[PBEsol] InMg2SrGe [I4mm]: average volume per atom = 25.0 Å³ per atom
[MACE-MPA-0 (machine-learned potential)] TaWCo3Al3 [Pmm2]: average volume per atom = 13.5 Å³ per atom
[HSE06+D3] C2H5F6N2Sb [P2_1/c]: average volume per atom = 11.4 Å³ per atom; vs experiment: volume = 11.39 Å³/atom (143 K, diffraction)
[HSE06+D3] ScSeCl [Pmmn]: average volume per atom = 25.4 Å³ per atom
[rev-vdW-DF2] Ni2Ru3Mo [Amm2], uniaxial strain ε = +2% along [100]: average volume per atom = 13.2 Å³ per atom
[r²SCAN] GaNa4Br5 [C2/m]: average volume per atom = 27.2 Å³ per atom
[EAM (force field)] Cu9Pd2Pt [P4/mmm], uniaxial strain ε = -3% along [100]: average volume per atom = 12.3 Å³ per atom
[r²SCAN] Ir4B [R-3m]: average volume per atom = 13.3 Å³ per atom
[PET-OMat-S (machine-learned potential)] Ga7P4Sb3 [R3m], under biaxial strain of +0.75% in the (11-20) plane: average volume per atom = 24.9 Å³ per atom
[HSE12s] Pt [R-3m]: average volume per atom = 15.2 Å³ per atom; vs experiment: Pt (Fm-3m): volume = 15.08 Å³/atom (diffraction)
[PET-OMat-S (machine-learned potential)] AuPt4CrP [P4/mmm]: average volume per atom = 15.7 Å³ per atom
[PBEsol] VCsAs2O7 [C2]: average volume per atom = 18.8 Å³ per atom
[MACE-MPA-0 (machine-learned potential)] ordered Zn0.75Cd0.25S0.5Se0.5 [R-3m]: average volume per atom = 19.0 Å³ per atom
[MEAM (force field)] TiC [P63/mmc], at 8 GPa: average volume per atom = 10.8 Å³ per atom; vs experiment: TiC (Fm-3m) at ambient pressure: volume = 10.13 Å³/atom (diffraction)
[MACE-MPA-0 (machine-learned potential)] Cu2HgSnSe4 [Fmm2]: average volume per atom = 25.5 Å³ per atom; vs experiment: Cu2HgSnSe4 (I-42m): volume = 24.25 Å³/atom (diffraction)
[MACE-MPA-0+D3(BJ) (machine-learned potential)] Al7P5As2 [I-4m2]: average volume per atom = 20.8 Å³ per atom